{"compound": "Zr₃PbO₈", "space_group": "No. 121", "method": "r2SCAN", "remark": "doubtful: two programs disagree under PBEsol", "hole effective mass (harmonic mean over directions) [m_0]": 3.945}
{"compound": "YNiSi", "space_group": "No. 194", "method": "MS-B86bl", "volume per atom [Å^3/atom]": 18.2}
{"compound": "h-boron nitride", "system": "under uniaxial strain of -0.5% in the [11-20] direction", "experimental value": "unstrained BN (P63/mmc): thermal conductivity = 390 W/(m K) (polycrystal, in the basal plane, 295 K, steady state); unstrained BN (graphite-like, P63/mmc): thermal conductivity = 25.12 W/(m K) (ceramic); unstrained BN (hexagonal (α-BN), P63/mmc): thermal conductivity = 2.9 W/(m K) (along c)", "method": "r2SCAN+rVV10", "lowest optical-branch frequency at the BZ center (negative for an imaginary mode) [cm^-1]": 51.97, "κ_l,avg (300 K) [W m⁻¹ K⁻¹]": 212.5, "phonon thermal conductivity perpendicular to the c-axis at room temperature [W m⁻¹ K⁻¹]": 315.4, "lattice contribution to the c-axis thermal conductivity at room temperature [W m⁻¹ K⁻¹]": 6.682, "orientation-averaged phonon thermal conductivity at room temperature for isotopically pure material [W m⁻¹ K⁻¹]": 266.3}
{"compound": "cupric sulfide", "space_group": "No. 131", "experimental value": "CuS (P63/mmc): volume = 17.04 Å³/atom (diffraction)", "method": "r2SCAN", "volume per atom [Å^3/atom]": 17.8}
{"compound": "ScPd2Ga", "space_group": "P63/mmc", "method": "MACE-MPA-0 (machine-learned potential)", "lowest optical-branch frequency at the BZ center (negative for an imaginary mode) [cm^-1]": 50.45}
{"compound": "MgZn2SeTe2", "space_group": "P3m1", "method": "PBEsol", "volume per atom [Å^3/atom]": 27.5}
{"compound": "tripotassium vanadate", "space_group": "No. 44", "method": "SG4", "hole effective mass (harmonic mean over directions) [m_0]": 3.004}
{"compound": "Cs₄SeTe", "space_group": "No. 166", "method": "PBEsol", "lowest optical-branch frequency at the BZ center (negative for an imaginary mode) [cm^-1]": 26.99, "mean electronic dielectric constant ε_∞": 3.674, "n_∞ (orientational average)": 1.917, "linear birefringence (e-ray index minus o-ray index)": 0.003}
{"compound": "B2PAs", "space_group": "Pmc21", "method": "HSE06", "calculated E_g (direct) [eV]": 1.806}
{"compound": "IrAgCu2", "space_group": "P4/mmm", "system": "at 5 GPa", "method": "HSE06", "D(E) averaged from about 0.2 eV below to about 0.2 eV above E_F [states/eV per atom]": 0.582, "avg. Fermi velocity v_F [10⁵ m/s]": 5.151}
{"compound": "LiAg₃TiS₄", "space_group": "No. 215", "method": "SevenNet-0+D3(BJ) (machine-learned potential)", "ΔH_f [eV/atom]": -0.67}
{"compound": "Bi2GeO5", "space_group": "Cmc21", "system": "+0.75% biaxial strain in the (100) plane", "method": "PBEsol", "static dielectric constant ε_0": 31.4}
{"compound": "Ti₂CuAg₃", "space_group": "No. 187", "method": "optB88-vdW", "ΔH_f [eV/atom]": 0.05}
{"compound": "Hf₂RuCu", "space_group": "No. 123", "method": "r2SCAN", "basal-plane ρλ [10⁻¹⁶ Ω m²]": 11.33, "ρ_0 × λ (∥ c) [10⁻¹⁶ Ω m²]": 11.96}
{"compound": "CsRb2P", "space_group": "Fm-3m", "method": "HSE06", "volume per atom [Å^3/atom]": 37.8}
{"compound": "CuBiO₄", "space_group": "No. 82", "method": "r2SCAN", "volumetric mass density [g cm⁻³]": 6.530, "mean NN distance [Å]": 1.857, "a [Å]": 5.736, "cell length c [Å]": 5.201, "⟨d⟩ from the Bi site to its 4 NNs [Å]": 2.053}
{"compound": "CuAu-type InMg", "method": "WC", "calculated energy band gap [eV]": 0.00}
{"compound": "CsErS₂", "space_group": "No. 166", "system": "+2.4% (0001) biaxial strain", "method": "HSE06", "remark": "doubtful: the run may have ended in a false, metastable or unconverged electronic or spin state", "largest local spin magnetic moment μ_spin [μB]": 2.911}
{"compound": "B3N2P", "space_group": "I-4m2", "system": "-1.6% uniaxial strain along [110]", "method": "HSE06", "calculated energy band gap [eV]": 1.93}
{"compound": "HfZrGe₂O₈", "space_group": "No. 119", "system": "+3% (100) biaxial strain", "method": "r2SCAN+D3(BJ)", "calculated E_g (direct) [eV]": 4.665}
{"compound": "HfNbAs", "space_group": "No. 129", "method": "PBEsol", "volume per atom [Å^3/atom]": 17.6}
{"compound": "LuScO₄", "space_group": "No. 8", "method": "HSE06", "remark": "doubtful: it includes the strain energy of another functional's geometry", "ΔH_f [eV/atom]": -3.01}
{"compound": "YScAg", "space_group": "I4mm", "method": "PBEsol", "direction-averaged ρλ [10⁻¹⁶ Ω m²]": 13.36, "basal-plane ρλ [10⁻¹⁶ Ω m²]": 11.19, "ρ_0 × λ (∥ c) [10⁻¹⁶ Ω m²]": 21.88, "Poisson's ratio (Voigt–Reuss–Hill average)": 0.325, "longitudinal sound velocity v_l (polycrystalline) [km/s]": 4.141, "polycrystalline shear wave velocity [km/s]": 2.110}
{"compound": "Zn₂SCl₂", "space_group": "No. 164", "method": "rVV10", "remark": "without LO-TO splitting", "ω_max(Γ) [cm^-1]": 270}